Computed values

| compound | space group | case | functional | remark | result | measured |
|---|---|---|---|---|---|---|
| CoFeO2 | P2/m, no. 10 | - | GGA-PBEsol | - | lattice constant a 3.121 Å; lattice constant b 2.789 Å; lattice constant c 4.181 Å; density 6.775 g/cm³; mean distance to the nearest neighbour 2.091 Å; β of the conventional cell 98.70 ° | - |
| γ-Si3N4 | Fd-3m, no. 227 | - | GGA-PBE | - | volume 8.4 Å³/atom | Si3N4 (P63/m): volume 10.39 Å³/atom (150 K, diffraction) |
| Zn17La2 | R-3m, no. 166 | - | r2SCAN+SOC | - | density of states within about 0.4 eV of the Fermi level 0.248 states/eV per atom | - |
| VWSi2 | Pmc2_1, no. 26 | - | SevenNet-0 (machine-learned potential) | - | shear modulus (Hill average) 45.75 GPa; Young's modulus (Hill average) 127.2 GPa; Poisson's ratio (Hill average) 0.391; longitudinal speed of sound in a polycrystal 5.397 km/s; transverse speed of sound in a polycrystal 2.285 km/s; elastic Debye temperature 320.8 K | - |
| Na6S5O | P31m, no. 157 | ε_biax = -1.5% in the (0001) plane | GGA-PBEsol | without LO-TO splitting | highest zone-center phonon 680 cm-1 | - |
| ordered NbWS1.5Se2.5 | P3m1, no. 156 | - | r²SCAN | doubtful: it includes the strain energy of another functional's geometry | formation energy -0.85 eV/atom | - |
| Ba2Zr2Se3Te3 | P-6m2 | - | GGA-PBEsol | - | volume 31.3 Å³/atom | - |
| Sn2Cu3Ni2Co | Pm, no. 6 | uniaxial [100] strain of +3%, laterally clamped | r²SCAN | - | density of states within about 0.2 eV of the Fermi level 0.589 states/eV per atom; energy relative to the unstrained cell 6.818 meV/atom; uniaxial stress, positive in tension 5.560 GPa | - |
| Al2PbS4 | Cccm, no. 66 | ε_biax = +1% in the (001) plane | PET-OMat-S (machine-learned potential) | - | energy relative to the unstrained cell 1.289 meV/atom; mean in-plane stress, positive in tension 0.842 GPa | - |
| Zr2CS2 | I4/mmm, no. 139 | - | PBE+D3(BJ) | - | volume 19.8 Å³/atom | - |
| GaIn4ScN6 | C2/m, no. 12 | ε_biax = -1.6% in the (001) plane | MACE-MPA-0 (machine-learned potential) | - | volume 12.1 Å³/atom | - |
| NiCoRu2 | R-3m, no. 166 | - | GGA-PBEsol | - | density of states within about 0.2 eV of the Fermi level 1.290 states/eV per atom; mean Fermi velocity 3.506 10⁵ m/s; spin polarisation near the Fermi level -4.09 %; largest spin moment on one atom 0.997 μB | - |